With DFT-PBEsol, we obtain for BaSrTi2O6 [R3m, no. 160] a volume of 12.3 Å³ per atom.
Calculations on CdI2-type HfSe2 (at 3 GPa) with vdW-DF-cx yield a volume of 22.7 Å³ per atom.
With PBE+D3(BJ), we obtain for HgO [F-43m, no. 216] (remark: doubtful) a density of 9.842 g/cm³. Measurements on HgO (Pnma) find a density of 11.14 g/cm³ (298 K).
Calculations on rock salt ZrC with DFT-r2SCAN (remark: without LO-TO splitting) yield a highest zone-center phonon of 404 cm⁻¹. Experiment gives it a zone-centre TO phonon of 13 THz (zone-centre optical mode, TO and LO not distinguished).
With PBE+D3(BJ), we obtain for HfS3 [P2_1/m, no. 11] (-1% uniaxial strain along [001]) a lattice constant a of 5.049 Å, a lattice constant b of 3.577 Å, a lattice constant c of 8.787 Å, a density of 5.790 g/cm³, a mean distance to the nearest neighbour of 2.332 Å and a shortest distance from Hf to its first shell of neighbours of 2.577 Å. Experiment gives HfS3 (P21/m) a = 5.092, b = 3.595, c = 8.967 Å (diffraction, on the paper's own axes). Experiment gives unstrained HfS3 (P21/m) a density of 5.7 g/cm³.
With PBE+D3(BJ), we obtain for WZ GaAs (+1.2% biaxial strain in the (0001) plane) (remark: without LO-TO splitting) a highest zone-center phonon of 264 cm⁻¹. Experimentally, GaAs (P63mc) has a highest zone-centre phonon of 267 cm⁻¹ (nanostructure, Raman scattering at room temperature).
Calculations on CaCH2O3Cl [C2/m] (+1% biaxial strain in the (001) plane) with SevenNet-l3i5 (machine-learned potential) yield an energy relative to the unstrained cell of 0.866 meV/atom and a mean in-plane stress, positive in tension of 1.131 GPa.
Calculations on 1T-HfS2 with PET-OMat-S+D3(BJ) (machine-learned potential) yield a shear modulus (Hill average) of 29.24 GPa, a Young's modulus (Hill average) of 71.28 GPa, an elastic constant C11 of 138.9 GPa, an elastic constant C12 of 29.70 GPa, an elastic constant C13 of 10.23 GPa and an elastic constant C33 of 51.52 GPa.
Calculations on CoCu3Al3 [Imm2, no. 44] (+1.5% biaxial strain in the (100) plane) with DFT-PBEsol (remark: doubtful) yield a strain normal to the (100) plane of -1.451 %.
With CHGNet 0.3.0 (machine-learned potential), we obtain for Ga2AlN3 [P3m1, no. 156] (+1.5% uniaxial strain along [11-20]) an energy relative to the unstrained cell of 1.250 meV/atom and a uniaxial stress, positive in tension of 2.149 GPa.
With revPBE, we obtain for MgCdSSe [Pmm2, no. 25] (remark: without LO-TO splitting) a highest zone-center phonon of 316 cm⁻¹.
With DFT-r2SCAN, we obtain for NiRu [P4/mmm, no. 123] (on the lattice of NiFe) a magnetic moment of 0.00 μB per atom.
Calculations on rock salt BaTe [Fm-3m, no. 225] (-3% uniaxial strain along [111]) with B3PW91 yield a calculated band gap of 2.31 eV.
With HSEsol, we obtain for CdZnO2 [P3m1, no. 156] a calculated band gap of 1.37 eV.
With PBE0@PBE, we obtain for a two-dimensional structure of BiSbSe3 (+1.5% biaxial strain in its plane) a calculated band gap of 1.61 eV.
Calculations on AgAuCuBi [P3m1] (on the lattice of AgAuCuSn) with AM05 yield a density of states within about 0.2 eV of the Fermi level of 0.316 states/eV per atom.